- A-type Eu2O3 in P-3m1: DFT (r2SCAN) density 8.15 g/cm³, energy above competing phases 26 meV/atom, cohesive energy 5.69 eV/atom; vs observed: Eu2O3 (Ia-3): density = 7.29 g/cm³; Eu2O3 (monoclinic, C2/m): cohesive energy = 5.69 eV per atom (atomization enthalpy at 298 K, thermochemical cycle)
- NaTi₂Se₃ in P3̄m1: DFT (r2SCAN) density 4.77 g/cm³, energy above competing phases 49 meV/atom, cohesive energy 4.31 eV/atom, states at Fermi level 0.71 per eV per atom
- Rb2NiAs2 in Cmcm: DFT (r2SCAN) density 4.09 g/cm³, cohesive energy 2.88 eV/atom
- MnCoB in P4/mbm: DFT (r2SCAN) bulk modulus 212 GPa
- copper(I) perrhenate in I4̄: DFT (r2SCAN) volume 22.5 Å³/atom
- sodium zinc pyrophosphate in P4₂/mnm: DFT (r2SCAN) net magnetic moment 0.00 μB/atom
- ScPtC in F4̄3m: DFT (r2SCAN) volume 13.8 Å³/atom
- K₃NaOs₂O₉ in P6₃/mmc: DFT (r2SCAN) (remark: the magnetic order is undecided) largest atomic moment 0.37 μB, magnetisation 0.11 T, size of the spin polarisation at Fermi level 100 %
- Ag3CoCl8 in R-3: r2SCAN+U volume 25.3 Å³/atom
- Ti₃NbC₂ in R3̄m: DFT (r2SCAN) largest atomic moment 0.05 μB, magnetisation 0.05 T, size of the spin polarisation at Fermi level 11 %
- BiCdO₂Br in I4mm: hybrid DFT (HSE06) calculated band gap 2.50 eV; vs observed: BiCdO2Br (alloy, I4/mmm): band gap = 2.76 eV (nanostructure, diffuse reflectance)
- Li₉Sr₂Ga₈ in R3̄m: DFT (r2SCAN) formation energy -0.31 eV/atom
- CaHfTa₂N₅ in Cmcm, ISPIN = 1: DFT-PBE bulk modulus 205 GPa
- NaTl₂ in P6/mmm: DFT (r2SCAN) density 8.43 g/cm³, energy above competing phases 23 meV/atom, cohesive energy 1.85 eV/atom, states at Fermi level 0.50 per eV per atom
- chromium tetrafluoride in P4₂/mnm: DFT-PBE formation energy -2.42 eV/atom; vs observed: CrF4 (phase not stated): formation enthalpy = -1199.5 kJ/mol (298 K)
- CaC2-type lutetium dicarbide: DFT (r2SCAN) net magnetic moment 0.00 μB/atom